Computed values

formula  symmetry  method  volume [Å³/atom]  experiment
As1 Cu1 O6 Pt1  No. 15  r2SCAN+U  10.4  -
trigonal lithium potassium sulphate  -  r2SCAN meta-GGA  14.1  KLiSO4 (P63): volume = 14.12 Å³/atom (diffraction)
Ca1 Mn1 P2  No. 62  r2SCAN meta-GGA  19.1  -
Ca2LaZn2  P4/mbm  r2SCAN meta-GGA  28.8  -